{"compound": "cubic SrTiO3", "space_group": "Pm-3m", "system": "started as Pm-3m", "method": "LDA", "volume per atom [A^3/atom]": 12, "lab value": "volume = 11.85 Å³/atom (diffraction)"}
{"compound": "CuInAl", "space_group": "Amm2", "system": "+1.5% uniaxial strain along [100], other dimensions held", "method": "PBE", "near-Fermi-level density of states (DOS, window half-width ≈ 0.4 eV) [states/eV per atom]": 0.350, "strain-induced change in total energy [meV per atom]": 1.364, "stress along the uniaxial loading direction (positive for tension) [GPa]": 1.794}
{"compound": "Hf3Mo2CrN6", "space_group": "P3m1", "system": "-2% uniaxial strain along [11-20]", "method": "PBEsol", "remark": "not the ground state", "magnetization M [Bohr magnetons per atom]": 0.2}
{"compound": "PtNiTe2", "space_group": "P-3m1", "system": "+1.5% uniaxial strain along [1-100], other dimensions held", "method": "LDA", "near-Fermi-level density of states (DOS, window half-width ≈ 0.2 eV) [states/eV per atom]": 0.657}
{"compound": "zinc-blende InP", "space_group": "F-43m", "method": "PET-MAD-S 1.6+D3(BJ) (machine-learned potential)", "volume per atom [A^3/atom]": 25, "lab value": "volume = 25.41 Å³/atom (diffraction)"}
{"compound": "La2BiAlO6", "space_group": "C2/m", "method": "PBE", "calculated band gap [eV]": 2.4}
{"compound": "ZnCdSn2O6", "space_group": "R3", "system": "+2.4% uniaxial strain along [0001]", "method": "HSE06@PBE", "calculated direct gap E_g,dir [eV]": 2.686}
{"compound": "SnPbHf2O6", "space_group": "Amm2", "method": "HSE06@PBE", "calculated band gap [eV]": 3.3}
{"compound": "InTe", "space_group": "P6_3/mmc", "method": "PBE", "enthalpy of formation [eV atom⁻¹]": -0.3, "lab value": "InTe (I4/mcm): formation enthalpy = -17.2 kcal/mol (298 K)"}
{"compound": "WMoO6", "space_group": "Amm2", "system": "+1.5% uniaxial strain along [010]", "method": "PET-OMat-S (machine-learned potential)", "strain-induced change in total energy [meV per atom]": 1.451, "stress along the uniaxial loading direction (positive for tension) [GPa]": 2.141}
{"compound": "HfZrTi2S8", "space_group": "Pm", "method": "MACE-MPA-0+D3(BJ) (machine-learned potential)", "minimum optical phonon frequency ω_min at the Γ point (imaginary modes negative) [cm-1]": 76.15}
{"compound": "TaSiC2", "space_group": "Pm", "system": "-0.75% uniaxial strain along [001]", "method": "r²SCAN", "near-Fermi-level density of states (DOS, window half-width ≈ 0.4 eV) [states/eV per atom]": 0.315, "strain-induced change in total energy [meV per atom]": 0.480, "stress along the uniaxial loading direction (positive for tension) [GPa]": -1.761}
{"compound": "AgGaSeTe", "space_group": "Cm", "system": "-0.8% uniaxial strain along [001]", "method": "LDA", "near-Fermi-level density of states (DOS, window half-width ≈ 0.2 eV) [states/eV per atom]": 0.407, "mean Fermi velocity ⟨v_F⟩ [10⁵ m/s]": 6.887, "strain-induced change in total energy [meV per atom]": 0.225, "stress along the uniaxial loading direction (positive for tension) [GPa]": -0.346}
{"compound": "CoNi4Si10", "space_group": "R-3m", "method": "MACE-MPA-0 (machine-learned potential)", "elastic stiffness coefficient c44 [GPa]": 50.30}
{"compound": "SrPbBr4", "space_group": "P4/nmm", "method": "LDA", "calculated band gap [eV]": 2.4}
{"compound": "Ge", "space_group": "P4_32_12", "method": "AM05", "G_Hill [GPa]": 45.95, "Young's modulus E in the Hill approximation [GPa]": 108.7, "E − E_lonsdaleite [meV per atom]": 95.25, "Poisson's ratio ν_H in the Hill approximation": 0.183, "Vickers hardness (empirical model) [GPa]": 6.939, "lab value": "Ge (Fd-3m): Young's modulus = 133 GPa (polycrystal, 298 K); Ge (cubic, Fd-3m): Poisson's ratio = 0.278; Ge (diamond, Fd-3m): shear modulus = 56.6 GPa (isotropic polycrystal average), Knoop hardness = 780 kgf/mm² (300 K)"}